When NaCuHfSe3 [Pnma, #62] is calculated with r²SCAN, the heat of formation is -1.23 eV atom⁻¹. We ran HSE06 on Sn2Mo3O8 [R3m, #160] and found that its calculated bandgap energy is 2.10 eV. We ran r²SCAN on Lu7CmMo12O48 [P1, #1] (remark: the magnetic order is undecided) and found that its maximum local magnetic moment is 6.35 μB, its μ_0M_s is 0.06 T and its ferromagnetic stabilization energy relative to the lowest competing magnetic order is 0.0 meV per magnetic atom. We ran r²SCAN on a (10-12) slab of Sc2TiCO2 [P63/mmc, #194] and found that its E_surf is 1.62 J/m². When rock-salt MgSe [Fm-3m] is calculated with an optimally tuned hybrid (PBE-based), the tuned fraction of short-range exact exchange is 36.9 % and the spatial spread of the Wannier orbital on which the hybrid functional is tuned is 2.31 Å². When CsAl2Ti2F15 [R-3c] is calculated with r²SCAN, the heat of formation is -3.71 eV atom⁻¹. We ran r2SCAN+rVV10 on Ba4AsTe2Br [R-3m, #166] and found that its mean atomic volume is 41.2 Å3/atom. We ran r²SCAN on MgGa3SnP5 [C2221] and found that its heat of formation is -0.45 eV atom⁻¹. We ran r²SCAN on the (11-20) surface of LiBaLaMoO6 [R3] and found that its E_surf is 0.78 J/m². We ran r²SCAN on Ni2Ga2Ge [P3m1, #156] and found that its mean atomic volume is 13.7 Å3/atom. When CrB-type ZrAl [Cmcm, #63] (temperature: 1200) is calculated with PET-OMAD, anharmonic (SCPH), on a structure that the potential relaxed and DFT didn't, the lowest static phonon frequency in the supercell at 1200 K (SCPH, machine-learned potential) is 45 cm-1, the static-limit frequency of the lowest-lying mode that doubles the unit cell, from SCPH at 1200 K with a machine-learned force field is 45 cm-1, the lowest static optical phonon frequency at Γ (SCPH, ML potential, 1200 K) is 122 cm-1, the anharmonicity measure σ including zero-point motion at 1200 K from SCPH with a machine-learned potential is 0.32, the MLIP-based SCPH volume V at T = 1200 K is 19.86 Å3/atom and the vibrational free energy at 1200 K from SCPH with a machine-learned potential is -462.1 meV per atom. When HfB2O5 [P21/c] is calculated with r²SCAN, the static k value is 10.9. We ran r2SCAN+rVV10 on K2S [Pnma, #62] and found that its mean atomic volume is 29.8 Å3/atom. In the lab, K2S (Fm-3m) shows a volume of 33.65 Å³/atom (diffraction). When Ba38LaMoBi16O16 [I4/mmm, #139] is calculated with r2SCAN+rVV10, the bulk modulus is 40 GPa. We ran HSE06 on BaLaAlHfO6 [R3, #146] and found that its calculated E_g (direct) is 5.89 eV and its calculated band gap with SOC is 5.80 eV. When a (101) slab of Ca5YGe3 [Imm2, #44] is calculated with PBEsol, the E_surf is 0.61 J/m².